Formula	Symmetry	System	Method	Remark	Result	expt.
ordered W0.375Mo0.625	P-4m2, No. 115	cell parameters taken from Ta3Mo5	HSE	doubtful: the average over energy may be far from the value at the Fermi level itself, and can even change the other way	density of states within about 0.2 eV of the Fermi level 0.360 states/eV per atom	-
WTiC2	P-6	-	r²SCAN	-	volume 11.2 Å³ per atom	-
P2STe2	R-3m, No. 166	cell parameters taken from Te2As2S	BEEF-vdW	-	theoretical smallest direct gap 0.663 eV	-
ZnAl2SiP4	I-42m	-	r²SCAN	-	lowest optical phonon at the zone centre (negative if imaginary) 124.8 cm⁻¹	-
ZnMoN2	P63/mmc	-	HSE12	-	theoretical band gap 1.22 eV	-
CoMoRu2	P4/mmm, No. 123	-	HSE	-	density of states within about 0.2 eV of the Fermi level 0.532 states/eV per atom; mean Fermi velocity 5.585 10⁵ m/s	-
CoNiSe6Y2	R-3, No. 148	-	TM	-	formation energy -1.00 eV per atom	-
Cl2CuLi4N	Immm, No. 71	-	AM05	-	formation energy -1.08 eV per atom	-
Y3In2Ag	P-3m1	-	GGA-PBEsol	-	density of states within about 0.4 eV of the Fermi level 0.809 states/eV per atom; shear modulus (Hill average) 24.04 GPa; Young's modulus (Hill average) 64.52 GPa; highest zone-centre vibration of the computed cell 167.7 cm⁻¹; energy of mixing from YAg and YIn in the Pm-3m structure 7.147 meV/atom; Poisson's ratio (Hill average) 0.342	-
GeSe3Sn	R-3, No. 148	-	rVV10	without LO-TO splitting	highest zone-center phonon 162 cm⁻¹	-
AlBaGa2Zn	I-4m2, No. 119	uniaxial strain ε = +2% along [001]	r²SCAN	-	volume 22.3 Å³ per atom	-
K5LiO2Po	P4/mmm	-	DD-RSH-CAM	-	theoretical band gap 3.01 eV	-
Mo5NbRh2	P-4m2, No. 115	-	HSE	-	density of states within about 0.2 eV of the Fermi level 0.943 states/eV per atom	-
SrCd2C3N6	C2/m	-	PET-OMAD-S (machine-learned potential)	-	shear modulus (Hill average) 21.46 GPa; Young's modulus (Hill average) 59.06 GPa; highest zone-centre vibration of the computed cell 2031 cm⁻¹; energy of mixing from CdCN2 and SrCN2 in the R-3m structure 1.978 meV/atom; Poisson's ratio (Hill average) 0.376; longitudinal speed of sound in a polycrystal 5.041 km/s	-
ordered Sn0.25Si0.75	P-4m2, No. 115	P = 2 GPa	GGA-PBEsol	without LO-TO splitting	highest zone-center phonon 469 cm⁻¹	-
CrB-type BV	-	-	SCAN+rVV10	-	volume 8.9 Å³ per atom	volume = 9.16 Å³/atom (295 K, diffraction)
MgPtSc	I4mm, No. 107	-	DFT-LDA	-	density of states within about 0.2 eV of the Fermi level 0.362 states/eV per atom; mean Fermi velocity 4.793 10⁵ m/s	-
Au2In	Cmcm, No. 63	-	DFT-LDA	-	formation energy -0.11 eV per atom	-
B1 MgO	-	-	r²SCAN	without LO-TO splitting	highest zone-center phonon 399 cm⁻¹	highest zone-centre phonon = 396.5 cm⁻¹ (rocksalt, single crystal, 295 K, infrared reflectance)
Cr5Ti	C2/m, No. 12	-	PET-OMat-S (machine-learned potential)	-	lowest optical phonon at the zone centre (negative if imaginary) 201.4 cm⁻¹	-
Al2LiNaSe4	I-4, No. 82	-	TASK	-	electron effective mass 0.53 electron masses	-
Cd3O4Sr	Pm-3m, No. 221	-	OFR2	-	volume 14.0 Å³ per atom	-
hexagonal O3TiZn	-	+2.4% isotropic strain within the (0001) plane	PET-OMat-S (machine-learned potential)	-	volume 11.0 Å³ per atom	-
AuCa2Mg	P4/mmm, No. 123	-	BLYP	-	theoretical band gap 0.00 eV	-